ScRhZn2Cd2 (space group Imm2) by PET-OMAD-S (machine-learned potential) => formation energy from the elements -0.25 eV atom⁻¹
TiPtSi (space group F-43m), +1% biaxial strain in the (001) plane, other dimensions held by r²SCAN => strain energy 3.795 meV/atom, half-trace of the in-plane stress tensor (compression negative) 3.786 GPa
SnC (tin carbide) (space group P3m1), +2.4% biaxial strain in the (0001) plane by r²SCAN => calculated band gap Eg 0.73 eV
LiRhF4 (space group Cmmm), -1.2% uniaxial strain along [010] by HSE => longest F bond length in the first coordination shell 2.201 Å, average lateral strain 0.122 %
t-hafnium oxide, at 7.5 GPa by PET-OMAD-S (machine-learned potential) => atomic volume 10.5 Å³/atom [expt.: HfO2 (P21/c) at ambient pressure: volume 11.53 Å³/atom (diffraction)]
FrCsKLaI6 (space group F-43m) by SG4 => formation energy from the elements -1.58 eV atom⁻¹
KLi2VO4 (space group I-42m), at 2.5 GPa by HSE => calculated direct band gap 5.540 eV
Cs2MoF5 (space group P4/mmm) by GGA-PBEsol (remark: not the ground state; without LO-TO splitting) => maximum zone-center phonon frequency (no LO-TO splitting) 501 cm-1
Ta2Nb2Pt (space group Cm) by HSE => B0 214 GPa
Ca2SrZr2O7 (space group I4/mmm) by GGA-PBEsol (remark: without LO-TO splitting) => maximum zone-center phonon frequency (no LO-TO splitting) 743 cm-1
Rb3YCl6 (space group R-3), on the lattice of Rb3YBr6 by HSE03 => calculated band gap Eg 5.81 eV
La2Al3C (space group Imm2) by GGA-PBEsol => formation energy from the elements -0.16 eV atom⁻¹
Ga5In3P8 (space group P3m1) by GGA-PBEsol => average electron effective mass 0.17 m_e
LiAgLuBiTe4 (space group P2/m) by GGA-PBEsol => transverse acoustic velocity vT in polycrystalline form 1.662 km s⁻¹, θD from the mean sound velocity 182.9 K
ZrVSb (space group I4/mmm) by SevenNet-l3i5 (machine-learned potential) => atomic volume 19.5 Å³/atom
Li3Lu2ScTe6 (space group P-31m) by GGA-PBEsol => atomic volume 25.8 Å³/atom
ZnHg3S3Se (space group R3m) by r²SCAN => lowest zone-center optical phonon frequency (negative if imaginary) 15.54 cm-1
GaAlN2 (space group R3m), -1% biaxial strain in the (0001) plane by r²SCAN => atomic volume 10.7 Å³/atom
SnGeO2 (space group P4mm) by RPA@r2SCAN (remark: doubtful: the cell and its end members may not have kept one structure) => energy relative to the composition-weighted average of SnO and GeO in their P4/nmm forms 18.51 meV/atom
MgIn2GeN4 (space group I-42m), -0.5% biaxial strain in the (100) plane by PET-OMAD-S (machine-learned potential) => atomic volume 13.5 Å³/atom
TaWMo2N4 (space group P-3m1), at 12 GPa by HSE => D(E) averaged from about 0.2 eV below to about 0.2 eV above EF 0.262 states/eV per atom
MgInAlS4 (space group I-4) by optB88-vdW (remark: doubtful) => orientationally averaged effective hole mass (harmonic average) 1.688 m_e
CMo2 (space group P-3m1), +0.75% biaxial strain in the (10-10) plane by r²SCAN => atomic volume 12.6 Å³/atom
Li3RhO4 (space group Cmmm), +2% biaxial strain in the (010) plane, other dimensions held by r²SCAN => ω_max(Γ) of the simulation cell 674.5 cm-1, highest spin magnetic moment among all atomic sites 0.940 Bohr magnetons, strain energy 4.892 meV/atom, half-trace of the in-plane stress tensor (compression negative) 4.235 GPa